DFT results

formula; symmetry; case; method; remark; calculated E_g [eV]; experimental value
MnV2O6; C2/m; at 16 GPa; DFT (LDA); -; 0.0; -
MoSeS; P-3m1; +3.6% biaxial strain in the (0001) plane; DFT-HSE06; doubtful: the step to a band edge, which was taken from another method's bands, may not hold here; 0.8; MoSeS (P3m1): band gap 1.96 eV (film, 1 layer, 13 K, scanning tunnelling spectroscopy)